Computed values

GGA-PBE predicts that Cu$_{2}$ScLi [Fm-3m, cubic] has an E$_{form}$ of -0.11 eV per atom.
PBEsol, harmonic predicts that DyOF [R-3m] has a maximum phonon frequency (PBEsol) of 575 1/cm, a most negative imaginary-mode wavenumber calculated with the PBEsol functional (0 if none) of 0 1/cm and a lowest Γ-point optical phonon frequency (PBEsol, negative if imaginary) of 103 1/cm.
r2SCAN+rVV10 predicts that Zr$_{3}$ThSe$_{6}$ [C2/m, monoclinic] has an E$_{form}$ of -1.68 eV per atom.
r2SCAN, of the electrons alone, at long wavelengths gives Bi$_{5}$CsTe$_{8}$ [C2/m, monoclinic] an index of refraction (n) of 3.964 and a double refraction of 0.642.
r2SCAN+rVV10 predicts that Zn$_{3}$La$_{4}$Sb$_{8}$ [P-4m2, tetragonal] has an E$_{form}$ of -0.86 eV per atom.
r2SCAN+rVV10 gives HgIBr [Cc, monoclinic] an E$_{form}$ of -0.41 eV per atom.
r2SCAN+rVV10, from the optical spectrum gives TiOF [P4/mmm, tetragonal] a Drude plasma energy ħω_p of 4.92 eV.
r2SCAN meta-GGA predicts that CaSiB [P-6m2, hexagonal] has a spectral width of the hyperbolic region of 0.09 eV, a C* (CIE L*C*h) of 6, a color coordinate L* of 56, a CIE a* of 3, a CIELAB yellow-blue coordinate b* of -5 and a minimum plasma energy over polarizations of 4.16 eV.
r2SCAN meta-GGA predicts that Ga$_{4}$Nb$_{5}$ [P6$_{3}$/mcm, hexagonal] has a D$_{calc}$ of 8.28 g/cm^3, a ΔE vs. competing phases of 16 meV per atom, a cohesive energy E$_{c}$ of 5.26 eV per atom and a DOS at the Fermi level of 0.37 per eV per atom.
r2SCAN meta-GGA predicts that ScTeCl [Pmmn, orthorhombic] has a D$_{calc}$ of 3.84 g/cm^3, a ΔE vs. competing phases of 36 meV per atom and a cohesive energy E$_{c}$ of 4.38 eV per atom.
r2SCAN meta-GGA predicts that Sc$_{2}$Se$_{3}$ [C2/m, monoclinic] has an E$_{form}$ of -1.97 eV per atom.
r2SCAN meta-GGA gives KLaMo2O6 [Fm-3m] a net spin moment of 0.00 μ_B/atom.
r2SCAN+rVV10 predicts that Zn$_{4}$AgTe$_{4}$Br [R3m, rhombohedral] has an E$_{form}$ of -0.51 eV per atom.
HSE06 hybrid DFT predicts that Pb2HgBr6 [C2/m] has a computed energy band gap of 3.04 eV.
r2SCAN+rVV10 predicts that ZrSiTe [I4/mmm, tetragonal] has a cell volume per atom of 22.9 Å³ per atom. In the lab, ZrSiTe (P4/nmm) shows a volume of 21.66 Å³/atom (295 K, diffraction).
r2SCAN meta-GGA gives Bi$_{2}$BaS$_{4}$ [Pnma, orthorhombic] a D$_{calc}$ of 5.90 g/cm^3 and a cohesive energy E$_{c}$ of 3.69 eV per atom.